Calculated properties

Compound & Space group & Case & Functional & Remark & Result & lab value \\
\hline
Al5N2P3 & R3m & -2.4% uniaxial strain along [11-20] & PET-OMAD-S (machine-learned potential) & - & volume 15.9 Å³ per atom & - \\
Rb$_2$Ca$_2$SbBi & No. 99 & - & r²SCAN+D4 & - & calculated band gap 1.75 eV & - \\
FH₂K₂Rb & I4/mmm & - & LDA & - & hole mass (harmonic mean over directions) 0.998 m_e & - \\
ordered Sc$_{0.6}$Ga$_{0.4}$N & No. 12 & keeping the Sc$_3$In$_2$N$_5$ lattice & GW (G0W0@r²SCAN) & - & calculated smallest direct gap 2.588 eV & - \\
AlSb & No. 194 & +2% isotropic strain within the (0001) plane & HSE06 & without LO-TO splitting & highest zone-center phonon 317 cm⁻¹ & unstrained AlSb (F-43m): highest zone-centre phonon 319 cm⁻¹ (infrared reststrahlen reflectivity) \\
AuCdCuZn & F-43m & - & HSEsol & - & calculated band gap 0.00 eV & - \\
BaZnGe & No. 63 & - & SOGGA & - & density of states within about 0.4 eV of the Fermi level 0.415 states/eV per atom & - \\
ScPtPdZn & No. 119 & - & PBEsol & - & density of states within about 0.2 eV of the Fermi level 0.337 states/eV per atom; mean Fermi velocity 6.252 10⁵ m/s; shear modulus (Hill average) 58.21 GPa; Young's modulus (Hill average) 155.8 GPa; elastic constant C11 201.0 GPa; elastic constant C12 132.3 GPa & - \\
BaLa & No. 65 & - & PBEsol & - & formation energy 0.22 eV per atom & - \\
In2Al2AsSb3 & R3m & - & r2SCAN & - & volume 30.5 Å³ per atom & - \\
CdGa2SnAs4 & I-42m & - & LDA & - & formation energy -0.18 eV per atom & - \\
Y$_2$Fe$_4$SiGe$_3$ & No. 38 & - & PBEsol & - & volume 15.2 Å³ per atom & - \\